Computed values

CaNaP [F-43m]
functional: r²SCAN+rVV10
E_form: -0.99 eV per atom

Ra3SiO [Pnma]
functional: r²SCAN+rVV10
E_form: -1.25 eV per atom

AgSTl [Pnma]
functional: r²SCAN+rVV10
E_form: -0.28 eV per atom
lab value: formation enthalpy -72.91 kJ/mol (298 K, EMF)

Al₃BeScZr [R-3m]
functional: r²SCAN
E_form: -0.47 eV per atom

AlLiSi [P6₃mc]
functional: PBEsol
E_form: -0.19 eV per atom

HTc [P6₃/mmc]
functional: r²SCAN
E_form: -0.08 eV per atom

GaPd₂Y [Fm-3m]
functional: r²SCAN
E_form: -0.81 eV per atom

Sr2Ti2O5 [P4/mmm]
functional: r²SCAN
E_form: -3.21 eV per atom

MoGe₂ (molybdenum digermanide) [Pnma]
functional: r²SCAN
E_form: -0.15 eV per atom

Ca4CdO5 [P4/nmm]
functional: r²SCAN
E_form: -2.83 eV per atom

ordered Rb₀.₅K₀.₅CuH₂ [C2]
functional: r²SCAN
E_form: -0.20 eV per atom

Ge₂Na₂NiRh [P-4m2]
functional: PBEsol
E_form: -0.31 eV per atom

HfOF₂ (hafnium oxydifluoride) [R-3m]
functional: r²SCAN
E_form: -3.84 eV per atom

ordered In₀.₂₅Ga₀.₇₅Se [Pm]
functional: r²SCAN+rVV10
E_form: -0.66 eV per atom

γ′-GaSe [R-3m]
functional: HSE06
E_form: -0.69 eV per atom
lab value: GaSe (phase not stated): formation enthalpy -158.99 kJ/mol (298 K)

F₂₃Hg₆Na₃Sn₄ [Cm]
functional: r²SCAN
E_form: -2.32 eV per atom